Computed values

[DFT-PBEsol] B2 AlRu, -0.8% [001] uniaxial strain: volume = 13.1 Å³ per atom [expt.: unstrained AlRu (Pm-3m): volume 13.39 Å³/atom (diffraction)]
[DFT (LDA)] Ge7Si (P3m1): volume = 22.2 Å³ per atom
[PET-OMAD-S (machine-learned potential)] AlB2-type B2Hf (P6/mmm), 16 GPa: volume = 9.1 Å³ per atom [expt.: B2Hf (P6/mmm) at ambient pressure: volume 9.90 Å³/atom (diffraction)]
[DFT-r2SCAN] Sn3Ge3As8 (R3), -1% uniaxial strain along [0001]: volume = 25.3 Å³ per atom
[DFT-PBE] Tl2MgZnH6 (Fm-3m), +2.4% biaxial strain in the (110) plane: volume = 13.4 Å³ per atom
[rigid-ion Morse (force field)] rhombohedral GeO6SnZn2 (R3), -0.8% equibiaxial strain in (10-10): volume = 10.1 Å³ per atom
[DFT-PBE] orthorhombic MgPbSSe (Pmm2): volume = 26.5 Å³ per atom
[SevenNet-l3i5+D3(BJ) (machine-learned potential)] HfZr3O8 (I-42m), at 6 GPa: volume = 11.0 Å³ per atom
[rSCAN] body-centered cubic Sr: volume = 55.9 Å³ per atom [expt.: Sr (Fm-3m): volume 56.32 Å³/atom (diffraction)]
[DFT-PBE] Na3NbO8 (I-42m), +1% biaxial strain in the (001) plane: volume = 13.2 Å³ per atom
[rigid-ion Morse (force field)] GeSiO4 (Cmmm), +1.2% uniaxial strain along [001]: volume = 8.9 Å³ per atom
[DFT-r2SCAN] monoclinic BaF6Sn (P2/m): volume = 16.2 Å³ per atom